DFT results

Calculations on MgZnSe2 [R3m] (at 4.5 GPa) with PET-OMAD-S (machine-learned potential) yield a volume of 22.5 Å³ per atom.

With GGA-PBE, we obtain for HfSiO4 [F-43m, no. 216] a volume of 23.1 Å³ per atom. Experiment gives HfSiO4 (I41/amd) a volume of 10.73 Å³/atom (diffraction).

Calculations on CrFeN2 [P-4m2, no. 115] with PET-OMat-S (machine-learned potential) yield a formation energy of -0.35 eV atom⁻¹.

Calculations on 4H-ZnSe with GGA-PBEsol yield a volume of 22.5 Å³ per atom. Experimentally, ZnSe (F-43m) has a volume of 22.76 Å³/atom (diffraction).

Calculations on Au3Ag3In2Sn [P3m1, no. 156] with vdW-DF-cx yield a formation energy of 0.08 eV atom⁻¹.

With WC, we obtain for Na4Fe3ZnAs4 [Pmm2] a total magnetic moment per atom of 0.64 μB/atom.

Calculations on GaAlAsSb [R3m, no. 160] (under biaxial strain of +2.4% in the (0001) plane, other dimensions fixed) with LDA yield an E_strained − E_unstrained of 12.59 meV/atom and a ⟨σ∥⟩ (tension positive) of 3.246 GPa.

Calculations on In4AlP4As [Imm2] with GFN1-xTB (tight binding) yield a volume of 25.5 Å³ per atom.